{"formula": "C5Nb2Ti3(100) surface", "sg": "C2/m, No. 12", "case": "17.8 Å thick film", "xc": "DFT (r2SCAN)", "near-Fermi-level density of states (DOS, window half-width ≈ 0.2 eV) [states/eV per atom]": 0.291}
{"formula": "Hg2MgTe3(010) surface", "sg": "Cc, No. 9", "case": "6.9 Å thick film", "xc": "HISS", "calculated minimum direct band gap [eV]": 2.138}
{"formula": "PtRu6Ta5", "sg": "Immm, No. 71", "xc": "DFT-PBEsol", "K0 [GPa]": 279}
{"formula": "Al5InN5P", "sg": "Cm, No. 8", "case": "neutral antisite phosphorus on the nitrogen sublattice (PN) (site 4 of 5), 36-atom supercell", "xc": "DFT (r2SCAN)", "greatest distance moved by any host atom [Å]": 0.370}
{"formula": "AsBeLi", "sg": "P6_3mc, No. 186", "xc": "MACE-MPA-0 (machine-learned potential)", "isotropic shear modulus μ (Hill approximation) [GPa]": 44.96, "VRH-averaged elastic modulus E [GPa]": 113.3, "elastic tensor component C11 [GPa]": 137.3, "elastic tensor component C12 [GPa]": 65.34, "elastic tensor component C13 [GPa]": 39.50, "elastic tensor component C33 [GPa]": 144.4}
{"formula": "Sr3Al2O6", "sg": "I4/mmm", "case": "P substituting for O (next to 2 Al), 1 in 24", "xc": "DFT-PBEsol", "total magnetic moment per cell [μ_B]": 1, "maximum site-projected spin moment [μ_B]": 0.387}
{"formula": "Zr3O2", "sg": "R-3c", "case": "(10-11) surface, 11.5 Å film", "xc": "DFT-PBEsol", "surface energy σ [J m⁻²]": 1.87}
{"formula": "Al3Ga2N5", "sg": "R3m, No. 160", "case": "neutral nitrogen vacancy (VN) (site 3 of 5), 40-atom supercell", "lab value": "Al0.6Ga0.4N (alloy, wurtzite, P63mc): band gap = 4.72 eV (film, 295 K, optical transmission)", "xc": "DD-RSH-CAM", "remark": "doubtful: the k-mesh, or the interpolation on it, may be too coarse", "calculated width of the largest electronic gap close to EF [eV]": 2.090, "total magnetic moment per cell [μ_B]": 0.500, "maximum site-projected spin moment [μ_B]": 0.072}
{"formula": "La2Rh3ZnSi4", "sg": "P-4m2", "case": "neutral Zn vacancy, 40-atom cell, from the pure elements", "xc": "DFT-PBEsol", "E_form [eV]": 1.36}
{"formula": "At4MgSn", "sg": "C2/m, No. 12", "case": "2D sheet, layer count 1", "xc": "HSE06+D3", "mean nearest-neighbour (NN) spacing [Å]": 3.077, "distance between the outermost atomic planes [Å]": 3.711, "lattice parameter a [Å]": 4.407, "b-axis length [Å]": 7.787}
{"formula": "CaCs2I4(100) surface", "sg": "I4/mmm, No. 139", "case": "9.1 Å thick film", "xc": "DFT-PBEsol", "ionization energy [eV]": 5.31}
{"formula": "Co6Fe3LuY2", "sg": "R-3m, No. 166", "xc": "SevenNet-0 (machine-learned potential)", "K0 [GPa]": 97}
{"formula": "Cr3Fe", "sg": "R-3m", "case": "(0001) surface, 4.0 Å film", "xc": "DFT-PBEsol", "total magnetic moment per atom [μB per atom]": 0.50}
{"formula": "HfPd2PtTe8", "sg": "P3m1, No. 156", "case": "neutral native tellurium interstitial (Te_i), vs. pure elements, 36 atoms/cell", "xc": "DFT (r2SCAN)", "E_form [eV]": 1.04}
{"formula": "Hf2Rh6C", "sg": "Fm-3m", "case": "(111) surface, 4.6 Å film", "xc": "DFT (r2SCAN)", "remark": "doubtful", "near-Fermi-level density of states (DOS, window half-width ≈ 0.2 eV) [states/eV per atom]": 1.208}
{"formula": "H-phase AlCTi2", "case": "substitutional vanadium on the aluminum site, 1 in every 8 substituted", "xc": "r²SCAN+D3(BJ)-ATM", "ΔE_sub [eV]": 1.72}
{"formula": "AsLaSSr(11-20) surface", "sg": "R3m, No. 160", "case": "4.3 Å thick film", "xc": "DFT-PBEsol", "ionization energy [eV]": 3.78}
{"formula": "SrMg4Ga2", "sg": "Cmmm", "xc": "DFT (r2SCAN)", "calculated bandgap [eV]": 0.00}
{"formula": "Pd3AuSn", "sg": "C2/c", "case": "(001) surface, 9.2 Å film", "xc": "r²SCAN+SOC", "remark": "doubtful: it includes the strain energy of another functional's geometry", "surface energy σ [J m⁻²]": 1.12}
{"formula": "CaPt3P", "sg": "I4mm", "case": "(100) surface, 6.0 Å film", "lab value": "bulk CaPt3P (antiperovskite-based tetragonal, P4/nmm): band gap = 0 eV (a metal, no gap)", "xc": "hybrid DFT (HSE06)", "calculated bandgap [eV]": 0.00}
{"formula": "C3Sc2W2(001) surface", "sg": "C2/m, No. 12", "case": "10.3 Å thick film", "xc": "HSE12", "near-Fermi-level density of states (DOS, window half-width ≈ 0.2 eV) [states/eV per atom]": 0.452}
{"formula": "AlCoNiTa", "sg": "F-43m, No. 216", "xc": "EAM (force field)", "K0 [GPa]": 132}
{"formula": "Fe2Co2Ni", "sg": "R3m", "xc": "hybrid DFT (HSE06)", "total magnetic moment per atom [μB per atom]": 2.13}
{"formula": "rock salt PuSb(001) surface", "case": "9.2 Å thick film", "xc": "optB86b-vdW", "total magnetic moment per atom [μB per atom]": 2.51}